compound & symmetry & case & theory & remark & mean atomic volume [A^3/atom] & experiment \\
\hline
PdNi₂B & No. 63 & - & GGA-PBEsol & - & 10.1 & - \\
La2Pd4GaAl3 & P-4m2 & -1.2% uniaxial strain along [001] & GGA-PBEsol & - & 19.2 & - \\
U2Co3Si & P63/mmc & - & GGA-PBEsol & - & 13.6 & - \\
W₂S₃Se & No. 8 & under biaxial strain of +1.2% in the (100) plane & r2SCAN+D3(BJ) & - & 19.0 & - \\
KYHfTiO₆ & No. 216 & - & GGA-PBEsol & - & 12.4 & - \\
AlBN2 & Pmm2 & at 2 GPa & rev-vdW-DF2 & - & 10.3 & - \\
C6H18F2N2Pd & C2/m & - & r2SCAN+rVV10+SOC & - & 7.5 & - \\
GST-124 (GeSb₂Te₄) & No. 166 & under biaxial strain of +4.5% in the (0001) plane & r²SCAN & - & 30.6 & - \\
Si₂GeC₃ & No. 8 & under biaxial strain of -1.6% in the (100) plane & PET-MAD-S 1.6 (machine-learned potential) & - & 10.6 & - \\
CdMgSTe & No. 119 & at a pressure of 4 GPa & PET-OMat-S (machine-learned potential) & - & 22.4 & - \\
Sr₂IrRhZn₄ & No. 38 & - & HSE & - & 21.8 & - \\
Ti₄GaSn & No. 187 & - & GGA-PBEsol & - & 16.7 & - \\
TiSb₃P & No. 6 & - & DFT-LDA & - & 22.7 & - \\
Ti3Pt3Ge2Si & Imm2 & -0.8% biaxial strain in the (001) plane & r²SCAN & - & 17.2 & - \\
TiCo₃B₂ & No. 191 & - & GGA-PBEsol & - & 9.5 & - \\
cubic perovskite BaNbO3 & Pm-3m & +2% biaxial strain in the (110) plane & PET-OMAD-S (machine-learned potential) & - & 13.9 & unstrained BaNbO3 (Pm-3m): volume 13.18 Å³/atom (diffraction) \\
La₂Hf₂O₅Se₂ & No. 139 & - & MACE-MPA-0+D3(BJ) (machine-learned potential) & - & 18.5 & - \\
Ag₂Cu₃CoSn₂ & No. 6 & at a pressure of 8 GPa & r²SCAN & - & 14.5 & - \\
TiMnCoGa & No. 216 & - & r²SCAN & doubtful & 13.5 & - \\
MgZnSe₂ & No. 122 & - & MACE-MPA-0 (machine-learned potential) & - & 25.4 & - \\
Pt₅Cu₃ & No. 65 & - & HSE12s & - & 14.0 & - \\
fluorite-type AuIn₂ & - & under biaxial strain of +3% in the (110) plane & PET-MAD-S 1.6 (machine-learned potential) & - & 24.2 & unstrained AuIn2 (Fm-3m): volume 22.91 Å³/atom (diffraction) \\
SrCu₂SiS₄ & No. 82 & - & PET-OMat-S (machine-learned potential) & - & 21.5 & - \\
NbRu2Mg & Fm-3m & - & r2SCAN-L & - & 15.3 & - \\
MoNiAg₂Al₆ & No. 38 & - & r²SCAN & - & 14.9 & - \\
Li₂InScSSe₃ & No. 1 & - & r²SCAN & - & 25.4 & - \\
ZrMnIr & No. 74 & under biaxial strain of -0.75% in the (001) plane & MACE-MPA-0 (machine-learned potential) & - & 15.9 & - \\
TiNbCo₄ & No. 91 & - & r²SCAN & doubtful & 12.7 & - \\
α-vanadia & No. 59 & - & CHGNet 0.3.0+D3(BJ) (machine-learned potential) & - & 12.7 & volume 12.80 Å³/atom (292 K, diffraction) \\
Hf5TaNbC3 & P3m1 & - & r²SCAN & - & 16.3 & - \\
WIr₂ & No. 12 & - & HSE & - & 14.5 & - \\
Zr₂Pt₂Se₅Te₃ & No. 156 & under biaxial strain of -1.2% in the (0001) plane & r2SCAN+D3(BJ) & - & 24.7 & - \\